First-principles data

At the DFT (r2SCAN) level, Cd2SSe (100) (#129) (4.0 Å thick) shows an IP of 5.39 eV.
At the DFT (r2SCAN) level, TaNbC2 (#123) (remark: doubtful) shows an electronic density of states near the Fermi level (within about 0.4 eV) of 0.321 states/eV per atom.
According to r2SCAN+rVV10, an ultrathin sheet of Nb2SeS3Br4 (#8) (1-layer) has a calculated bandgap of 1.67 eV.
According to SevenNet-0 (machine-learned potential), TiNbCN (#160) has a formation energy from the elements of -1.10 eV per atom.
At the DFT (PBE) level, InAlNSb (R3m) shows a volume per atom of 22.3 Å^3/atom.
According to r2SCAN+D3(BJ), CaCdCl4 (#12) (remark: doubtful: it includes the strain energy of another functional's geometry) has a formation energy from the elements of -2.08 eV per atom.
According to DFT (PBEsol), MgZn3CdO5 (Cm) has a volume per atom of 12.6 Å^3/atom.
According to RPBE, a lead-on-gallium substitution (Pb_{Ga}) (site 2 of 3) in Ga3AlO6 (#8) (sublattice concentration 1/9) has a largest local magnetic moment (spin contribution) of 0.192 μ_B.
According to PET-OMat-S (machine-learned potential), the (11-20) surface of ZrTiGe2 (P-6m2) (5.9 Å film) has a surface energy σ of 1.59 J m⁻².
At the DFT (PBEsol) level, InGaAlP3 (11-20) (#156) (4.0 Å thick) shows a mean nearest-neighbour distance of 2.326 Å, a separation of the film's two opposite outermost atomic planes of 2.705 Å and a shortest interatomic distance of 2.283 Å.
At the HSE06@PBE level, β-Si3N4 (0001) (4.4 Å thick) shows an IP of 6.74 eV.
At the DFT (PBEsol) level, the (100) surface of NaNO2 (Imm2) (7.1 Å film) shows an electron affinity χ of 3.23 eV.
According to RPBE, the (110) surface of AlSb (F-43m) (13.2 Å film) has an IP of 4.77 eV. In experiments on it, the ionisation energy is 5.22 eV ((110) face).
At the DFT-LDA level, RuPd4AlI2 (#139) shows an electronic density of states near the Fermi level (within about 0.2 eV) of 0.883 states/eV per atom.
At the DFT (r2SCAN) level, Ga4AlP2As3 (100) (#119) (7.9 Å thick) shows an IP of 5.43 eV.
According to DFT (PBE), the (10-10) surface of CuTiSn (P63mc) (3.8 Å film) has a surface energy σ of 1.36 J m⁻².
At the DFT (PBEsol) level, an antimony-on-selenium substitution (Sb_{Se}) (next to 2 Pt and 1 Zr) in a sheet of ZrPt2Se3Te3 (Sb doping level: 11.1%) shows an electronic density of states near the Fermi level (within about 0.4 eV) of 0.226 states/eV per atom.
At the revPBE level, the neutral hydrogen interstitial (H_{i}) in GeSi11 (#5) (in the silicon-rich limit, using a cell of 36 atoms) (remark: doubtful: it includes the strain energy of another functional's geometry) shows an E_f of 1.63 eV.
According to PET-MAD-S 1.6 (machine-learned potential), Ga2Al2SbAs3 (#156) (remark: doubtful: the cell and its end members may not have kept one structure) has an enthalpy of mixing ΔH_mix from the P3m1 end members GaAlSb2 and GaAlAs2 of 12.86 meV/atom.
According to DFT (PBEsol), a neutral germanium-on-silicon antisite defect (Ge_{Si}) (next to 4 Ge) in Si4CGe3 (#38) (32-atom simulation cell) has an avg. 1NN radial relaxation around the defect (+ outward, − inward) of 0.040 Å and a largest atomic shift in the host crystal of 0.045 Å.
At the PET-OMat-S (machine-learned potential) level, WMo (#65) shows a volume per atom of 16.0 Å^3/atom.
According to DFT (r2SCAN), Ge2Si3 (C2/m) has a lattice parameter a of 12.96 Å, a cell length b of 3.908 Å and a c-axis length of 9.560 Å.
According to PBE+D3(BJ), a neutral Se vacancy (site 3 of 3) in BiSb3Se3Te3 (Cm) (30-atom cell, from the pure elements) has an E_f of 1.92 eV.
At the optB88-vdW level, an ultrathin sheet of TaSnS3Se (#6) (number of layers: 2) shows a cleavage energy of 0.37 J m⁻².